formula & symmetry & system & experiment & theory & remark & result \\
\hline
cubic PdMg2 & Fm-3m & - & - & PET-MAD-S 1.6 (machine-learned potential) & without LO-TO splitting & highest phonon wavenumber at q = 0 (without LO–TO splitting) 254 1/cm \\
cubic Mo2Al & Fm-3m & - & - & EAM (force field) & - & lowest optical phonon frequency at Γ (imaginary shown as negative) 207.3 1/cm \\
HfTa & Cmmm & - & - & PET-OMat-S (machine-learned potential) & - & average volume per atom 20.0 Å^3/atom \\
CdI2-type PdTe2 & - & at a pressure of 3 GPa & PdTe2 (P-3m1) at ambient pressure: volume = 23.90 Å³/atom (113 K, diffraction) & MACE-MPA-0 (machine-learned potential) & - & average volume per atom 24.1 Å^3/atom \\
La2ScFeO6 & P4/mmm & - & - & PBE & - & formation energy -2.83 eV/atom \\
tetragonal Al2AsSb & P-4m2 & (001) biaxial strain, ε = +2% & - & PBEsol & - & direction-averaged hole mass m_h (harmonic mean) 0.154 m0; E(ε) − E(0) 5.555 meV per atom; average in-plane stress (tensile positive) 1.730 GPa \\
cubic double perovskite Ba2YNbO6 & - & - & band gap = 3.8 eV (powder, diffuse reflectance) & GW (G0W0 from PBE) & - & calculated direct gap E_g,dir 4.507 eV \\
trigonal InAuSb2 & P3m1 & - & - & PBEsol & - & average volume per atom 31.0 Å^3/atom \\
orthorhombic InSc2N3 & Immm & - & - & PBE & - & average volume per atom 12.1 Å^3/atom \\
orthorhombic BaTiO3 & - & at a pressure of 5 GPa & BaTiO3 (P4mm) at ambient pressure: electronic permittivity = 5.76 (square of refractive index); BaTiO3 (orthorhombic, Amm2) at ambient pressure: refractive index = 2.395 (at 589 nm, least principal value) & LDA & - & average high-frequency dielectric constant 6.466; n_∞ (orientational average) 2.543 \\
alpha-GeSe & Pnma & (100) biaxial strain, ε = -2% & unstrained GeSe (Pnma): volume = 22.91 Å³/atom (diffraction) & rVV10 & - & average volume per atom 24.3 Å^3/atom \\
trigonal Al3N2P & P3m1 & - & - & LDA & - & average volume per atom 12.9 Å^3/atom \\
tetragonal Ca2ZrSnO6 & P4/mmm & - & - & AM05 & - & average volume per atom 13.5 Å^3/atom \\
2H-Ag & - & (0001) biaxial strain, ε = -3% & unstrained Ag (P63/mmc): a = 2.93, c = 4.79 Å (diffraction); unstrained Ag (fcc, Fm-3m): density = 10.47 g/cm³ (293 K) & LDA & - & unit-cell parameter a 2.749 Å; unit cell dimension c 4.765 Å; D_calc 11.49 g/cm^3; average nearest-neighbor distance ⟨d_NN⟩ 2.749 Å; distance from silver to the closest atom in its first coordination shell 2.749 Å; longest Ag–neighbour distance in the first coordination sphere 2.863 Å \\
tetragonal ZrSi4GeN8 & I-4 & (001) biaxial strain, ε = -1.6% & - & PBE & - & average volume per atom 10.9 Å^3/atom \\
orthorhombic HfTi2VO8 & Pmmm & - & - & PBEsol & - & unit-cell parameter a 3.012 Å; cell length b 6.530 Å; unit cell dimension c 6.544 Å; D_calc 5.847 g/cm^3; average nearest-neighbor distance ⟨d_NN⟩ 1.954 Å; distance from oxygen to the closest atom in its first coordination shell 1.922 Å \\